Calculated properties

When ReTlBa2O6 (space group Fm-3m) is calculated with DFT (PBE) (remark: without LO-TO splitting), the ω_max(Γ) is 795 cm⁻¹.
When rock-salt SrTe (space group Fm-3m) (+2.4% uniaxial strain along [001], other dimensions held) is calculated with DFT (PBE) (remark: without LO-TO splitting), the ω_max(Γ) is 112 cm⁻¹.
When In3Lu (space group Pm-3m) is calculated with DFT (PBEsol) (remark: without LO-TO splitting), the ω_max(Γ) is 145 cm⁻¹.
When ZnGaInO4 (space group R3m) is calculated with DFT (PBE) (remark: without LO-TO splitting), the ω_max(Γ) is 602 cm⁻¹.
We ran r²SCAN+D3(BJ)-ATM on w-BN (+1.6% biaxial strain in the (10-10) plane, other dimensions held) (remark: without LO-TO splitting) and found that its ω_max(Γ) is 1126 cm⁻¹. As measured, unstrained BN (hexagonal, AA' stacking, P63/mmc) has a highest zone-centre phonon of 1366 cm⁻¹ (Raman spectroscopy).
We ran PET-OMat-S (machine-learned potential) on rock-salt TiC (space group Fm-3m) (+2% biaxial strain in the (111) plane) (remark: without LO-TO splitting) and found that its ω_max(Γ) is 447 cm⁻¹.
We ran MACE-MPA-0 (machine-learned potential) on HfGeSiO6 (space group P2) (remark: without LO-TO splitting) and found that its ω_max(Γ) is 997 cm⁻¹.
When PbHgSe2 (space group P3m1) is calculated with PBE+D3(BJ) (remark: without LO-TO splitting), the ω_max(Γ) is 172 cm⁻¹.